[PET-OMAD-S (machine-learned potential)] Pt2Mg in Fd-3m, No. 227: longitudinal speed of sound in a polycrystal = 4.475 km/s, transverse speed of sound in a polycrystal = 2.353 km/s, elastic Debye temperature = 305.4 K
[r2SCAN meta-GGA] PbFCl-type SrFCl: mean electron mass = 0.54 electron masses
[SevenNet-l3i5 (machine-learned potential)] CrWCo2O8 in P2, No. 3: bulk modulus = 212 GPa
[LDA+U] MnO2 in P42nm: largest spin moment on one atom = 2.907 μB [measured: MnO2 (P42/mnm): ordered moment = 2.34 μB (for Mn)]
[DFT (PBE)] ZrHf2C2N in P3m1, No. 156, biaxially strained by +1.2% in the (0001) plane: strain normal to the (0001) plane = -0.603 %
[DFT (PBE)] Ruddlesden-Popper Ba2SnO4 in I4/mmm: lowest optical phonon at the zone centre (negative if imaginary) = 84.25 cm⁻¹
[PBE+D3(BJ)] PtTe in Fm-3m, No. 225: volume = 21 Å³ per atom [measured: PtTe (P63/mmc): volume = 19.93 Å³/atom (diffraction)]
[r2SCAN+rVV10] cubic CaF2: volume = 13 Å³ per atom [measured: volume = 13.59 Å³/atom (298 K, diffraction)]
[MACE-MPA-0 (machine-learned potential)] ordered AlAs0.5Sb0.5 in Pmn2_1, No. 31, -4.5% [010] uniaxial strain: volume = 26 Å³ per atom
[r2SCAN meta-GGA] cubic MnRb2F6: calculated band gap = 3.5 eV
[DFT (PBEsol)] Cu2ZnSnS4 in I-4, -1.6% biaxial strain in the (001) plane: energy relative to the unstrained cell = 2.893 meV/atom, mean in-plane stress, positive in tension = -1.418 GPa
[HSE06@PBE] BiSbS3 in C2, +1% biaxial strain in the (001) plane: calculated band gap = 1.4 eV
[r2SCAN+rVV10] Fe3GaO6 in R3, No. 146, in the unit cell of InFe3O6: largest spin moment on one atom = 4.046 μB
[DFT (PBE)] CSi9 in Cm, No. 8, -3.6% [001] uniaxial strain: calculated band gap = 0.0 eV
[DFT (PBEsol)] In2NSb in Cm, No. 8, -3.6% [100] uniaxial strain: energy relative to the unstrained cell = 8.341 meV/atom, uniaxial stress, positive in tension = -2.926 GPa
[DFT (PBEsol)] TaVO4 in I-4m2, No. 119, biaxially strained by -1% in the (110) plane: net moment = 0.3 μB per atom
[r2SCANh] Co3TaLi4O8 in R-3m, No. 166: calculated band gap = 0.4 eV
[DFT (PBEsol)] B1 GdN, biaxially strained by -1.5% in the (001) plane: net moment = 3.5 μB per atom [measured: unstrained GdN (Fm-3m): saturation moment per atom = 3.5 μB]
[r2SCAN meta-GGA] NiPt2Pd3Ge3 in Pm, No. 6: density of states within about 0.2 eV of the Fermi level = 0.229 states/eV per atom
[HSE06 hybrid DFT] Hg4SSeTe2 in Pmm2, No. 25: calculated band gap = 0.0 eV
[DFT (PBEsol)] Hf2SnBaO6 in P4/mmm, No. 123: calculated band gap = 3.1 eV
[DFT (PBE)] Sr2ZrRuO6 in I4/m: energy of formation = -2.6 eV per atom
[DFT (PBEsol)] MoWTaP3 in Amm2, No. 38, +1.2% [100] uniaxial strain: density of states within about 0.2 eV of the Fermi level = 0.424 states/eV per atom, energy relative to the unstrained cell = 2.335 meV/atom, uniaxial stress, positive in tension = 4.181 GPa
[MACE-MPA-0 (machine-learned potential)] Mg2CaLi in P4/mmm, No. 123, biaxially strained by +2.4% in the (001) plane (remark: without LO-TO splitting): top optical phonon = 284 cm⁻¹
[DFT-LDA] SnMgGe2Sb4 in Cm, No. 8: volume = 25 Å³ per atom
[r2SCAN meta-GGA] Sr2RbAsBr2 in P-6m2, No. 187 (remark: doubtful): static permittivity = 9
[PBE+D3(BJ)] InGa3Se2S2 in P3m1, at 3 GPa (remark: doubtful): static permittivity = 10
[r2SCAN meta-GGA] Ir2P in Fm-3m: volume = 14 Å³ per atom [measured: volume = 14.19 Å³/atom (diffraction)]
[DFT (PBE)] ordered W0.5Mo1.5N in Imm2, No. 44, biaxially strained by -0.8% in the (100) plane: lattice constant a = 4.232 Å, lattice constant b = 4.207 Å, lattice constant c = 8.170 Å, density = 11.41 g/cm³, mean distance to the nearest neighbour = 2.106 Å, shortest distance from N to its first shell of neighbours = 2.099 Å
[DFT (PBEsol)] ordered Rb0.5Li0.5Au in P4/mmm, No. 123, at a pressure of 2 GPa: lattice constant a = 3.240 Å, lattice constant c = 7.802 Å, density = 9.863 g/cm³, mean distance to the nearest neighbour = 2.832 Å
[DFT (PBEsol)] ordered Mg0.5Zn0.5O in Pmc2_1, No. 26: lowest optical phonon at the zone centre (negative if imaginary) = 95.60 cm⁻¹, mean electronic relative permittivity = 3.764, long-wavelength refractive index (mean over directions) = 1.940
[DFT (PBE)] Pt3Ir3Ti2B2 in P4mm, No. 99, at a pressure of 6 GPa: lattice constant a = 3.887 Å, lattice constant c = 9.415 Å, density = 14.93 g/cm³, mean distance to the nearest neighbour = 2.179 Å, shortest distance from Ir to its first shell of neighbours = 1.958 Å, longest distance from Ir to its first shell of neighbours = 2.104 Å